the magnesium lanthanum yttrium oxide Mg2La3YO8 (Amm2) was studied in DFT-r2SCAN (remark: doubtful), where its direction-averaged hole mass mh (harmonic mean) equals 1.944 mₑ. Within MS-B86bl, the tantalum rhodium gold antimonide Ta12RhAuSb2 (Pmm2) ((001) plane strained biaxially by +0.8%) is found to have an electronic DOS in a window of about ±0.4 eV centered on the Fermi energy of 0.819 states/eV per atom. Within DFT-r2SCAN, Ta6V2Pd (Immm) (+1.5% uniaxial strain along [010]) is found to have a volume per atom of 16.7 Å³/atom. CoCu3Al4 intermetallic (P4/mmm) was studied in DFT-r2SCAN, where its volume per atom equals 12.5 Å³/atom. Within DFT-r2SCAN, the strontium copper oxide Sr3Cu2O5 (Immm) is found to have an electronic DOS in a window of about ±0.2 eV centered on the Fermi energy of 0.225 states/eV per atom. the tin zinc telluride SnZnTe2 (P3m1) was studied in PBEsol+D3(BJ), where its E_f equals -0.13 eV per atom. Within DFT-PBEsol, Au4AgSn intermetallic (Cmmm) (remark: without LO-TO splitting) is found to have a maximum zone-center phonon frequency (no LO-TO splitting) of 149 cm-1. Within DFT-HSE06, BiCa4Te2Br (P2) is found to have a volume per atom of 32.5 Å³/atom. C4H5NO3 (P2_12_12_1) (at 3 gigapascals) was studied in r²SCAN+D3(BJ) (remark: doubtful), where its electron effective mass m* equals 5.22 mₑ. Within DFT-PBEsol, ordered La2In0.5Ga0.5N (P-6m2) (same cell size and shape as Sc4InGaN2) is found to have an average nearest-neighbor distance of 2.451 Å and an avg. NN distance at the La site (3 neighbors) of 2.307 Å. Within HSE06+D3(BJ), Pt3NbS4Se4 (P3m1) (at 1 gigapascals) is found to have an electronic DOS in a window of about ±0.4 eV centered on the Fermi energy of 0.180 states/eV per atom. PbNaSeF (P4/nmm) was studied in DFT-PBEsol, where its theoretical lowest direct band-gap energy E_dir equals 1.661 eV. Experimentally, unstrained TeO2 (Pbca) has an optical gap of 3.7 eV (optical absorption). Within DD-r²SCANH, beta-TeO2 (uniaxially strained by +0.8% along [001]) is found to have a theoretical lowest direct band-gap energy E_dir of 4.114 eV. Within DFT-r2SCAN, Cs2GeCl3Br (I4mm) is found to have a volume per atom of 35.3 Å³/atom. Mn3CoFe6Ni6 intermetallic (I4mm) (+3% axial strain along [001] at fixed cross-section) was studied in MACE-MPA-0 (machine-learned potential), where its E_strained − E_unstrained equals 6.658 meV atom⁻¹ and its tension-positive uniaxial stress equals 6.088 GPa. Within DFT-r2SCAN, Ru2PtNiAl4 intermetallic (P4mm) is found to have an elastic stiffness constant C33 of 363.9 GPa, an elastic stiffness constant C44 of 109.1 GPa, a Poisson's ratio from the Hill-averaged bulk and shear moduli of 0.282, a longitudinal sound speed in the polycrystalline material of 6.188 km s⁻¹, an aggregate shear-wave velocity VS of 3.409 km s⁻¹ and a θD^el of 479.0 K. Within DFT (LDA), Y2WMoSi2C (Cm) (-2% uniaxial strain along [001]) is found to have an electronic DOS in a window of about ±0.2 eV centered on the Fermi energy of 0.282 states/eV per atom. Within DFT (LDA), Cd8SeTe7 (Pmm2) (on the lattice of Hg8SeTe7) is found to have a theoretical electronic band gap of 0.28 eV. ordered HgSe0.125Te0.875 (Pmm2) ((001) plane strained biaxially by +2.4%) was studied in PET-OMAD-S (machine-learned potential), where its E_strained − E_unstrained equals 3.281 meV atom⁻¹ and its average in-plane stress (tensile positive) equals 0.678 GPa. Ti2Fe2In intermetallic (P4/mbm) was studied in AM05, where its net spin moment equals 0.50 μB per atom. Within MN15-L, the indium gold antimonide InAu2Sb (P4/mmm) is found to have a theoretical electronic band gap of 0.00 eV. the aluminum phosphide Al13P2 (R-3m) was studied in PET-MAD-S 1.6 (machine-learned potential) (remark: without LO-TO splitting), where its maximum zone-center phonon frequency (no LO-TO splitting) equals 545 cm-1. As measured, WAlO4 (C2/m) has a volume of 9.78 Å³/atom (diffraction). the tungsten aluminum oxide WAlO4 (C2/m) was studied in MACE-MPA-0+D3(BJ) (machine-learned potential) (remark: doubtful), where its volume per atom equals 10.5 Å³/atom. Within rev-vdW-DF2, GeSeS (P-4m2) is found to have a volume per atom of 23.9 Å³/atom. Li2CN2 (I4/mmm) ((001) plane strained biaxially by +1%) was studied in DFT (LDA), where its direction-averaged hole mass mh (harmonic mean) equals 1.050 mₑ, its E_strained − E_unstrained equals 0.157 meV atom⁻¹ and its average in-plane stress (tensile positive) equals 0.719 GPa. Within MACE-MPA-0+D3(BJ) (machine-learned potential), Sr2TeSeV4O16 (C2/m) is found to have a volume per atom of 15.4 Å³/atom. Within DFT-r2SCAN, the barium scandium oxide Ba2Sc2O5 (C2/m) (remark: doubtful: two programs disagree under PBEsol) is found to have a lattice constant c of 6.292 Å. Within DFT-r2SCAN, the titanium gallium silicide Ti2GaSi (P6_3/mmc) is found to have a volume per atom of 17.2 Å³/atom. HfBaSb2O8 (C2/m) ((001) plane strained biaxially by +1.5%) was studied in DFT-HSE06, where its electron effective mass m* equals 0.48 mₑ. Cd2Co2AuRhTa2 (P-4m2) ((110) plane strained biaxially by +1%) was studied in DFT-PBEsol, where its electronic DOS in a window of about ±0.4 eV centered on the Fermi energy equals 0.623 states/eV per atom, its electron spin polarization in an energy window around EF equals 1.31 %, its largest local magnetic moment (spin contribution) equals 1.039 μ_B, its E_strained − E_unstrained equals 2.918 meV atom⁻¹ and its average in-plane stress (tensile positive) equals 3.215 GPa. MnFe4Pd2Ni (P4/mmm) was studied in PET-OMat-S (machine-learned potential), where its lowest zone-center optical phonon frequency (negative if imaginary) equals 70.54 cm-1. Within MS-B86bl, the nickel silicide NiSi2 (C2/m) (same cell size and shape as PtSi2) is found to have a theoretical electronic band gap of 0.00 eV.